DFT results

compound	symmetry	system	functional	remark	result	expt.
FeMnSe₃	P2₁/m, No. 11	-	PET-OMat-S (machine-learned potential)	without LO-TO splitting	ω_max(Γ) 247 cm^-1	-
TaW4Co4	I4/mmm	-	r2SCAN+rVV10	-	near-Fermi-level density of states (DOS, window half-width ≈ 0.2 eV) 1.286 states/eV per atom	-
TiGe	Cmmm, No. 65	at the lattice parameters of TiSi	LDA	-	near-Fermi-level density of states (DOS, window half-width ≈ 0.2 eV) 0.523 states/eV per atom	-
Sr4MgZn3	I41/amd	-	PET-OMAD-S (machine-learned potential)	-	aggregate shear-wave velocity VS 2.137 km/s; ΘD (elastic) 227.8 K	-
Pt3Cd7	Im-3m	-	SevenNet-0 (machine-learned potential)	without LO-TO splitting	ω_max(Γ) 172 cm^-1	-
cubic perovskite SrNbO₃	Pm3̄m, No. 221	-	TM	-	volume per atom 13.2 A^3/atom	SrNbO3 (Pnma): volume = 13.07 Å³/atom (diffraction)
Ta₂Ga	I4/mmm, No. 139	-	PBEsol	-	elastic stiffness coefficient c13 124.7 GPa; elastic stiffness coefficient c33 328.3 GPa; elastic stiffness coefficient c44 95.95 GPa; Poisson's ratio (Voigt–Reuss–Hill average) 0.309	-
PdCN₂	P6₃/mmc, No. 194	-	PBEsol	doubtful: a missing or small moment may come from starting with too little spin, or none	theoretical E_gap 0.00 eV	-
CoCuInSb	P2/m, No. 10	+1.6% [010] uniaxial strain, lateral dimensions fixed	mBEEF	-	near-Fermi-level density of states (DOS, window half-width ≈ 0.2 eV) 0.469 states/eV per atom	-
Ag9Au	Pmmm	-	r²SCAN	-	formation energy from the elements -0.02 eV atom⁻¹	-
Co₄Pd₃Ni₃	P3m1, No. 156	+2% [112̄0] uniaxial strain, lateral dimensions fixed	PBEsol	-	near-Fermi-level density of states (DOS, window half-width ≈ 0.2 eV) 1.170 states/eV per atom; DOS spin polarization near EF -68.78 %; maximum local spin moment 1.901 Bohr magnetons; strain-induced change in total energy 4.937 meV/atom; longitudinal stress in uniaxial tension (+) or compression (−) 6.229 GPa	-
Sn₃SeTe₂	P3̄m1, No. 164	P3m1 chemical order, 17% hetero-pairs	WC	doubtful: it includes the strain energy of another functional's geometry	total energy with respect to the P3̄m1 configuration with 33% unlike-atom pairs 1.107 meV/atom	-
HfZr₃Pb₂As₂	P3̄m1, No. 164	P3̄m1 chemical order, 17% hetero-pairs	HSE06	doubtful: it includes the strain energy of another functional's geometry	energy relative to the P3m1 ordering 0.217 meV/atom	-
Hg₃BiI₃	Pm, No. 6	-3% axial strain in the [010] direction	PBEsol	-	strain-induced change in total energy 1.942 meV/atom; longitudinal stress in uniaxial tension (+) or compression (−) -0.516 GPa	-
Fe₁₀InSn	C2/m, No. 12	-	r²SCAN	-	volume per atom 13.2 A^3/atom	-
TiMoN₂	P3̄m1, No. 164	-	PBEsol	doubtful	avg. Fermi velocity vF 3.437 10⁵ m/s	-
BaSrNi₂Zn₂Ge₄	C222, No. 21	4 GPa	r²SCAN	-	lattice constant a 5.950 Å; length of lattice vector b 10.41 Å; lattice parameter c 5.971 Å; density 6.859 g/cm3; mean NN distance 2.614 Å; minimum first-shell distance around Sr 3.251 Å	-
CrFe₅Al₂	I4/mmm, No. 139	-	PET-OMat-S (machine-learned potential)	-	shear modulus (VRH average) 105.4 GPa; Hill-averaged Young's modulus 260.6 GPa; elastic stiffness coefficient c11 335.4 GPa; elastic stiffness coefficient c12 41.00 GPa; elastic stiffness coefficient c13 120.7 GPa; elastic stiffness coefficient c33 243.9 GPa	-
Mn₄NiC₂As	P6̄m2, No. 187	-	HISS	-	net magnetization 1.54 μB per atom	-
ScZrP₂	Imma, No. 74	-	r²SCAN	-	density 4.420 g/cm3; mean NN distance 2.648 Å; lattice constant a 7.488 Å; length of lattice vector b 10.60 Å; lattice parameter c 7.499 Å	-
Rb5CuBiP	R3m	-	SevenNet-l3i5 (machine-learned potential)	-	shear modulus (VRH average) 4.34 GPa; Hill-averaged Young's modulus 11.79 GPa; elastic stiffness coefficient c11 22.21 GPa; elastic stiffness coefficient c12 13.18 GPa; elastic stiffness coefficient c13 5.79 GPa; elastic stiffness coefficient c33 32.18 GPa	-
C₆H₇N₃O₃	P2₁/c, No. 14	under biaxial strain of +0.8% in the (001) plane	rVV10	-	strain-induced change in total energy 0.115 meV/atom; average in-plane stress (tensile positive) 0.269 GPa	-
Pd₄Mg₃Al	Im3̄m, No. 229	-	WC	-	theoretical E_gap 0.00 eV	-
MoRuIrO6	P-3m1	-	PBEsol+DMFT	-	maximum dynamically screened moment of a d shell in the paramagnetic state 1.846 Bohr magnetons; instantaneous d-shell moment (maximum over sites) 2.176 Bohr magnetons	-
Fe₃N₂	R3̄c, No. 167	-	SevenNet-0 (machine-learned potential)	-	shear modulus (VRH average) 38.10 GPa; Hill-averaged Young's modulus 106.6 GPa; elastic stiffness coefficient c11 229.7 GPa; elastic stiffness coefficient c12 171.1 GPa; elastic stiffness coefficient c13 151.8 GPa; elastic stiffness coefficient c33 191.2 GPa	-
MnCoPd₂Cu₈	I4mm, No. 107	-	r²SCAN	-	volume per atom 12.3 A^3/atom	-
MgAl2Se2S2	C2	-	LDA	-	volume per atom 22.4 A^3/atom	-
CdSiH₆	R3̄, No. 148	-	r²SCAN	-	K0 27 GPa	-
Zn₃CdSn₄As₆Sb₂	P1, No. 1	-	SevenNet-0 (machine-learned potential)	-	volume per atom 28.5 A^3/atom	-
Ta₃Pb	I4̄2m, No. 121	-	PET-MAD-S 1.6 (machine-learned potential)	-	K0 138 GPa	-
Y₂CoCrO₆	R3̄, No. 148	-	SevenNet-l3i5 (machine-learned potential)	-	volume per atom 11.4 A^3/atom	-
Na₄HgP₂	R3̄m, No. 166	+1.5% [0001] uniaxial strain, lateral dimensions fixed	PBEsol	-	electron effective mass m* 0.21 m0	-